## NaMoIn2F6 in #123, P4/mmm order with 33% unlike pairs
HSE results
calculated band gap: 2.7 eV

## Sr3V2O8 in #5, -1.6% biaxial strain in the (001) plane
GGA-PBEsol results
volume: 14 Å³ per atom
experiment: unstrained Sr3V2O8 (R-3m): volume 14.10 Å³/atom (diffraction)

## Fe6BSi2 in P-62m
GGA-PBEsol results
volume: 10 Å³ per atom

## HfTa2N in #129
GGA-PBEsol results
density of states within about 0.2 eV of the Fermi level: 0.641 states/eV per atom
shear modulus (Hill average): 81.70 GPa
Young's modulus (Hill average): 218.9 GPa
elastic constant C11: 294.9 GPa
elastic constant C12: 197.8 GPa
elastic constant C13: 177.0 GPa

## Co2PtAl4 in #166
MACE-MPA-0 (machine-learned potential) results
bulk modulus: 166 GPa

## Cd7Se3Te4 in #160
MACE-MPA-0 (machine-learned potential) results
remark: without LO-TO splitting
highest zone-center phonon frequency: 176 cm⁻¹

## UPTe in P4/nmm
BEEF-vdW results
remark: doubtful
formation energy: -0.7 eV per atom

## KFeSe2 in C2/c
GGA-PBEsol results
lattice constant a: 7.116 Å
lattice constant b: 11.52 Å
lattice constant c: 5.421 Å
density: 4.097 g/cm³
mean distance to the nearest neighbour: 2.565 Å
β of the conventional cell: 112.7 °

## K2SrPbSn2O7 in P3
LAK results
volume: 21 Å³ per atom

## C10H22MnN4O16P4 in P-1
HSEsol results
net magnetic moment: 0.1 μB per atom

## Zr2TiMoSi4 in Pm
MACE-MPA-0 (machine-learned potential) results
shear modulus (Hill average): 91.36 GPa
Young's modulus (Hill average): 229.0 GPa
Poisson's ratio (Hill average): 0.253
longitudinal speed of sound in a polycrystal: 6.985 km/s
transverse speed of sound in a polycrystal: 4.014 km/s
elastic Debye temperature: 526.1 K

## Ba2ZnMoO6 in Fm-3m
GGA-PBEsol results
density: 6.736 g/cm³
mean distance to the nearest neighbour: 2.127 Å
lattice constant a: 8.065 Å
mean distance from the Zn site to its 6 nearest neighbours: 2.111 Å
experiment: a = 8.103 Å

## TaCo2 in #227, -0.75% biaxial strain in the (001) plane
PET-OMat-S (machine-learned potential) results
volume: 13 Å³ per atom
experiment: unstrained TaCo2 (Fd-3m): volume 12.59 Å³/atom (diffraction)

## MnS6F2 in C2/m, spins alternating (001) planes
rev-vdW-DF2 results
calculated band gap: 1.3 eV

## VPt2Se3Te3 in Cm
PBEsol+DMFT results
largest lasting moment of a d shell in the paramagnet: 2.054 μB
largest instantaneous moment of a d shell: 2.537 μB

## ScY6GaN8 in #156
r²SCAN results
onset of strong absorption (10 per μm): 2.712 eV
reflectance at 589 nm: 22.53 %
refractive index at 589 nm: 2.777
extinction coefficient at 589 nm: 0.270
refractive index at 193 nm: 2.245
extinction coefficient at 193 nm: 1.283

## BeSe in P63/mmc, at 8 GPa
GLLB-SC results
mean electron effective mass: 0.40 electron masses

## Zr3TiC2Sn2 in #156, +3.6% uniaxial strain along [11-20], other dimensions held
GGA-PBEsol results
density of states within about 0.2 eV of the Fermi level: 0.447 states/eV per atom
energy relative to the unstrained cell: 14.80 meV/atom
uniaxial stress, positive in tension: 7.644 GPa

## Ta3Os in #223, +0.75% uniaxial strain along [110]
r²SCAN results
volume: 17 Å³ per atom

## Si2S3 in #162
LAK results
reflectance at 589 nm: 24.89 %
refractive index at 589 nm: 2.973
extinction coefficient at 589 nm: 0.223
refractive index at 193 nm: 2.685
extinction coefficient at 193 nm: 2.090

## ordered WSi1.5Ge0.5 in #38, +1.2% uniaxial strain along [100]
r²SCAN results
longest distance from Ge to its first shell of neighbours: 2.685 Å
mean transverse strain: -0.156 %

## CuAgAl2S3Te in #8
PET-OMat-S (machine-learned potential) results
volume: 22 Å³ per atom

## Sr2InBi5 in #65
BLYP results
volume: 36 Å³ per atom

## AcInOS2 in #129
MACE-MPA-0 (machine-learned potential) results
volume: 23 Å³ per atom

## BeCo2Si in #123
vdW-DF2 results
formation energy: -0.3 eV per atom

## MgScAlTe4 in #82, +1% uniaxial strain along [110]
SevenNet-0 (machine-learned potential) results
energy relative to the unstrained cell: 0.341 meV/atom
uniaxial stress, positive in tension: 0.307 GPa

## K2AuCuSe2 in C2/m, on the lattice of Rb2AuCuSe2
PET-OMAD-S+D3(BJ) (machine-learned potential) results
shear modulus (Hill average): 7.87 GPa
Young's modulus (Hill average): 19.82 GPa
Poisson's ratio (Hill average): 0.259
longitudinal speed of sound in a polycrystal: 2.322 km/s
transverse speed of sound in a polycrystal: 1.324 km/s
elastic Debye temperature: 140.0 K

## C5H5N3O in #2, at 8 GPa
HSE06+D3(BJ) results
calculated band gap: 3.1 eV

## RbCaSbCl6 in #149
GGA-PBEsol results
hole mass (harmonic mean over directions): 3.617 m_e

## Na2Hg2GeSn in #187
r²SCAN results
density: 7.448 g/cm³
mean distance to the nearest neighbour: 2.939 Å
lattice constant a: 4.814 Å
lattice constant c: 7.094 Å
mean distance from the Hg site to its 3 nearest neighbours: 2.779 Å

## C10H12N2 in #9, at 1 GPa
PET-OMat-S+D3(BJ) (machine-learned potential) results
remark: doubtful: it relaxed to a cell whose proportions differ from the given one's by over 8%; without LO-TO splitting
highest zone-center phonon frequency: 3123 cm⁻¹

## Ta2O5 in #12, +2.4% uniaxial strain along [001], other dimensions held
GW (G₀W₀@HSE06) results
calculated smallest direct gap: 5.772 eV
experiment: unstrained Ta2O5 (Amm2): band gap 4.0 eV (powder, diffuse reflectance)